Q: What does MACE-MPA-0 (machine-learned potential) give for YSc$_2$N$_3$ in P$\bar{3}$m1?
A: The C$_{44}$ is 145.4 GPa.

Task: estimate the MACE-MPA-0 (machine-learned potential) result for Ga2AlPAs2 in P3m1.
Answer: C$_{44}$ 33.79 GPa, ν$_{VRH}$ 0.285, Vickers hardness (empirical model) 5.832 GPa, polycrystalline longitudinal sound velocity 5.492 km s⁻¹, transverse acoustic velocity v$_T$ in polycrystalline form 3.011 km s⁻¹ and Θ$_D$ (elastic) 353.7 K

Q: What does PET-OMAD-S (machine-learned potential) give for wurtzite cadmium oxide in P6$_3$mc?
A: The C$_{44}$ is 14.08 GPa, the ν$_{VRH}$ is 0.439, the polycrystalline longitudinal sound velocity is 4.254 km s⁻¹, the transverse acoustic velocity v$_T$ in polycrystalline form is 1.406 km s⁻¹ and the Θ$_D$ (elastic) is 188.3 K.
As measured, CdO (NaCl structure, Fm-3m) has a Debye temperature of 255 K (diffraction, neutral-atom scattering factors, X-ray Debye-Waller factors).

Task: estimate the DFT-PBEsol result for rocksalt lanthanum antimonide in Fm$\bar{3}$m.
Answer: C$_{44}$ 17.99 GPa

Task: estimate the GFN1-xTB (tight binding) result for InGaN$_2$ in P3m1.
Answer: C$_{44}$ 31.31 GPa, ν$_{VRH}$ 0.309, Vickers hardness (empirical model) 5.687 GPa, polycrystalline longitudinal sound velocity 4.812 km s⁻¹, transverse acoustic velocity v$_T$ in polycrystalline form 2.528 km s⁻¹ and Θ$_D$ (elastic) 341.5 K

Task: estimate the SevenNet-l3i5 (machine-learned potential) result for Sr2HfPbO6 in P4/mmm.
Answer: C$_{44}$ 56.04 GPa, ν$_{VRH}$ 0.267, polycrystalline longitudinal sound velocity 5.599 km s⁻¹, transverse acoustic velocity v$_T$ in polycrystalline form 3.158 km s⁻¹ and Θ$_D$ (elastic) 424.9 K

Q: What does DFT-PBEsol give for TaNb in Pm-3m (on the lattice of TaW)?
A: The C$_{44}$ is 55.07 GPa, the ν$_{VRH}$ is 0.385, the polycrystalline longitudinal sound velocity is 4.874 km s⁻¹, the transverse acoustic velocity v$_T$ in polycrystalline form is 2.111 km s⁻¹ and the Θ$_D$ (elastic) is 278.8 K.
In experiments on unstrained Nb0.5Ta0.5 (alloy, Im-3m), the Debye temperature is 261 K.

Task: estimate the PET-OMAD-S (machine-learned potential) result for Sc$_2$GaAlN$_4$ in P4/mmm.
Answer: C$_{44}$ 165.3 GPa, ν$_{VRH}$ 0.208, polycrystalline longitudinal sound velocity 9.319 km s⁻¹, transverse acoustic velocity v$_T$ in polycrystalline form 5.658 km s⁻¹ and Θ$_D$ (elastic) 859.0 K

Q: What does MACE-MPA-0 (machine-learned potential) give for ordered In0.2Ga0.2Al0.6N in No. 160?
A: The C$_{44}$ is 74.85 GPa, the ν$_{VRH}$ is 0.277, the Vickers hardness (empirical model) is 13.77 GPa, the polycrystalline longitudinal sound velocity is 7.911 km s⁻¹, the transverse acoustic velocity v$_T$ in polycrystalline form is 4.396 km s⁻¹ and the Θ$_D$ (elastic) is 640.2 K.

Task: estimate the PET-OMAD-S (machine-learned potential) result for tungsten phosphide (WP) in I4$_1$md (keeping the TaP lattice) (remark: doubtful: differences from other cells or methods may come from unequal k-meshes, smearings or other settings).
Answer: C$_{44}$ 82.28 GPa, ν$_{VRH}$ 0.303, polycrystalline longitudinal sound velocity 4.873 km s⁻¹, transverse acoustic velocity v$_T$ in polycrystalline form 2.589 km s⁻¹ and Θ$_D$ (elastic) 345.8 K
In experiments on unstrained WP (Pnma), the Debye temperature is 472 K (single crystal, calorimetric, low-temperature specific heat).

Q: What does rigid-ion Morse (force field) give for K2NiF4-type Ba$_2$ZrO$_4$?
A: The C$_{44}$ is 29.64 GPa, the ν$_{VRH}$ is 0.288, the polycrystalline longitudinal sound velocity is 5.549 km s⁻¹, the transverse acoustic velocity v$_T$ in polycrystalline form is 3.026 km s⁻¹ and the Θ$_D$ (elastic) is 390.5 K.

Q: What does PET-OMat-S (machine-learned potential) give for ReMnAl$_2$Ge$_2$ in P$\bar{4}$m2?
A: The C$_{44}$ is 56.74 GPa.

Q: What does PET-OMat-S (machine-learned potential) give for InGa$_2$Al$_2$P$_5$ in R3m?
A: The C$_{44}$ is 38.87 GPa, the ν$_{VRH}$ is 0.254, the Vickers hardness (empirical model) is 6.584 GPa, the polycrystalline longitudinal sound velocity is 6.142 km s⁻¹, the transverse acoustic velocity v$_T$ in polycrystalline form is 3.526 km s⁻¹ and the Θ$_D$ (elastic) is 416.6 K.

Q: What does PET-OMAD-S (machine-learned potential) give for PbGeSi$_4$N$_8$ in R3m?
A: The C$_{44}$ is 138.9 GPa, the ν$_{VRH}$ is 0.238, the polycrystalline longitudinal sound velocity is 8.491 km s⁻¹, the transverse acoustic velocity v$_T$ in polycrystalline form is 4.976 km s⁻¹ and the Θ$_D$ (elastic) is 770.5 K.

Q: What does MACE-MPA-0 (machine-learned potential) give for NiBi$_2$ in P31m?
A: The C$_{44}$ is 9.24 GPa, the ν$_{VRH}$ is 0.356, the polycrystalline longitudinal sound velocity is 2.421 km s⁻¹, the transverse acoustic velocity v$_T$ in polycrystalline form is 1.145 km s⁻¹ and the Θ$_D$ (elastic) is 131.5 K.

Task: estimate the MACE-MPA-0 (machine-learned potential) result for SrFe$_2$TiO$_6$ in R3.
Answer: C$_{44}$ 46.84 GPa, ν$_{VRH}$ 0.335, polycrystalline longitudinal sound velocity 6.905 km s⁻¹, transverse acoustic velocity v$_T$ in polycrystalline form 3.442 km s⁻¹ and Θ$_D$ (elastic) 505.1 K

Task: estimate the DFT-PBEsol result for MgHgO2 in P3m1.
Answer: C$_{44}$ 9.18 GPa, ν$_{VRH}$ 0.422 and polycrystalline longitudinal sound velocity 4.036 km s⁻¹

Task: estimate the MEAM (force field) result for Mn3CoNi8 in P4/mmm.
Answer: C$_{44}$ 92.22 GPa

Q: What does SevenNet-0 (machine-learned potential) give for EuSnNAs in P3m1?
A: The C$_{44}$ is 4.73 GPa, the ν$_{VRH}$ is 0.453, the polycrystalline longitudinal sound velocity is 3.037 km s⁻¹, the transverse acoustic velocity v$_T$ in polycrystalline form is 0.893 km s⁻¹ and the Θ$_D$ (elastic) is 105.9 K.

Q: What does PET-OMat-S (machine-learned potential) give for NaLiBa$_2$Sb$_2$ in P$\bar{6}$2m?
A: The C$_{44}$ is 22.47 GPa.

Task: estimate the DFT-PBE result for rocksalt hafnium nitride.
Answer: C$_{44}$ 116.6 GPa, ν$_{VRH}$ 0.258, polycrystalline longitudinal sound velocity 5.922 km s⁻¹, transverse acoustic velocity v$_T$ in polycrystalline form 3.382 km s⁻¹ and Θ$_D$ (elastic) 493.5 K
Experimentally, it has a C44 of 150 GPa (295 K, neutron scattering), a Poisson's ratio of 0.25 (cubic) and a Debye temperature of 421 K (B1, calorimetric, computed per mole of metal atoms only, low-temperature specific heat).

Task: estimate the PET-MAD-S 1.6 (machine-learned potential) result for Li8SnO6 in P63cm.
Answer: C$_{44}$ 50.17 GPa, ν$_{VRH}$ 0.261, polycrystalline longitudinal sound velocity 6.636 km s⁻¹, transverse acoustic velocity v$_T$ in polycrystalline form 3.775 km s⁻¹ and Θ$_D$ (elastic) 582.6 K

Q: What does DFT-PBE give for PdCd$_3$ in Pm$\bar{3}$m?
A: The C$_{44}$ is 37.80 GPa, the ν$_{VRH}$ is 0.370, the polycrystalline longitudinal sound velocity is 3.464 km s⁻¹, the transverse acoustic velocity v$_T$ in polycrystalline form is 1.571 km s⁻¹ and the Θ$_D$ (elastic) is 196.7 K.

Task: estimate the EAM (force field) result for Co$_3$Cu in P$\bar{6}$m2.
Answer: C$_{44}$ 57.16 GPa, ν$_{VRH}$ 0.327, polycrystalline longitudinal sound velocity 5.313 km s⁻¹, transverse acoustic velocity v$_T$ in polycrystalline form 2.692 km s⁻¹ and Θ$_D$ (elastic) 400.4 K